Simulation summary

La3BiO2 (I4/mmm, tetragonal); r2SCAN; energy of formation -2.4 eV/atom
Pd7Cu4Au (P-3m1); r2SCAN; resistivity times mean free path along worst axis 15.5 ×10⁻¹⁶ Ω m²
hexagonal close-packed zinc; r2SCAN; volume 14 Å³/atom; vs expt.: volume 15.21 Å³/atom (diffraction)
BaCaAgF7 (P21/c, monoclinic); r2SCAN; field gradient Vzz (Ca) 2.07 ×10²¹ V/m²; field gradient's asymmetry (Ca) 0.36; quadrupole coupling size (Ca) 2.05 MHz; highest NQR line (Ca) 0.432 MHz
MnPd5In4 (P4/mmm, tetragonal); r2SCAN; electrons per atom (filled shells, Mn 3d) 5.4; band centre from the Fermi level (filled shells, Mn 3d) -3.20 eV; electrons per atom (filled shells, Pd 4d) 9.4; band centre from the Fermi level (filled shells, Pd 4d) -3.33 eV; electrons per atom (filled shells, In 5s) 1.0; band centre from the Fermi level (filled shells, In 5s) -6.75 eV
Hf2ZrSn (P4/mmm, tetragonal); r2SCAN; computed band gap with spin-orbit coupling 0.00 eV
NaScPo2 (R-3m, rhombohedral); r2SCAN+rVV10 shifted to the HSE06 gap; computed onset above band gap 0.67 eV; onset of direct absorption at 10 per μm 1.95 eV; direct absorption at 589 nm 16 per μm; efficiency of an ideal solar cell 0.5 μm thick by direct absorption 14.6 %
Ba4NTe2 (I4/mmm); r2SCAN+rVV10; absorption of a small sphere in water (400 to 700 nm) 6.2 μm²/μm³; absorption of a small sphere in water (700 to 1350 nm) 19 μm²/μm³
YCoOs (Imma); HSE06; computed band gap 0.0 eV
Y3Mg3PdAu2 (P-62m, hexagonal); r2SCAN; nearest neighbours (Mg–Pd) 2.73 Å; nearest neighbours (Mg–Au) 2.93 Å; nearest neighbours (Y–Au) 3.06 Å
RbNp2Cl6 (P-1, triclinic); r2SCAN+rVV10; hole mass (at 6° from c) 5.0 m_e; hole mass (at 8° from the normal to the ac plane) 34 m_e
SrSnS3 (R-3, rhombohedral); r2SCAN+rVV10; mean Bader charge (Sr) 1.55 e; mean Bader charge (Sn) 1.74 e; mean Bader charge (S) -1.10 e
AgZn4Al (F-43m, cubic); r2SCAN; field gradient Vzz (Ag) 0.00 ×10²¹ V/m²; field gradient Vzz (Zn) -3.41 ×10²¹ V/m²; field gradient's asymmetry (Zn) 0.00; quadrupole coupling size (Zn) 10.0 MHz; highest NQR line (Zn) 3.01 MHz; field gradient Vzz (Al) 0.00 ×10²¹ V/m²
Ba2Mg2Zn (C2/c, monoclinic); r2SCAN; energy of formation -0.1 eV/atom
ScPtGa (Pnma, orthorhombic); r2SCAN; permittivity at 633 nm (ε1) 1.1; permittivity at 633 nm (ε2) 13
Mo2SBr2 (Cmcm, orthorhombic); r2SCAN+rVV10; nearest neighbours (Mo–S) 2.40 Å; nearest neighbours (Mo–Br) 2.63 Å